Simulation summary

Q: What does PBEsol give for InAlNSb [R3m] (at 4 GPa)?
A: The electronic DOS in a window of about ±0.2 eV centered on the Fermi energy is 0.239 states/eV per atom.

As measured, Ir (Fm-3m) has a shear modulus of 210 GPa (fcc, 298 K, annealed), a Young's modulus of 517 GPa (fcc, 293 K, static), a C11 of 580 GPa (single crystal, 300 K) and a C12 of 242 GPa (single crystal, 300 K).
Q: What does PBE give for fcc Ir [Fm-3m]?
A: The electronic DOS in a window of about ±0.2 eV centered on the Fermi energy is 0.961 states/eV per atom, the ⟨v_F⟩ is 7.580 10⁵ m/s, the Hill-averaged shear modulus G_H is 219.6 GPa, the E_Hill is 544.9 GPa, the elastic stiffness coefficient c11 is 585.0 GPa and the elastic stiffness coefficient c12 is 233.4 GPa.

Q: What does SCAN give for AlB2-type hafnium diboride (-0.8% uniaxial strain along [0001])?
A: The electronic DOS in a window of about ±0.2 eV centered on the Fermi energy is 0.096 states/eV per atom, the E_strain is 0.972 meV/atom and the uniaxial stress (tension positive) is -3.411 GPa.

Task: estimate the r2SCAN+rVV10 result for In2Ga2N3Sb [P3m1].
Answer: electronic DOS in a window of about ±0.2 eV centered on the Fermi energy 0.142 states/eV per atom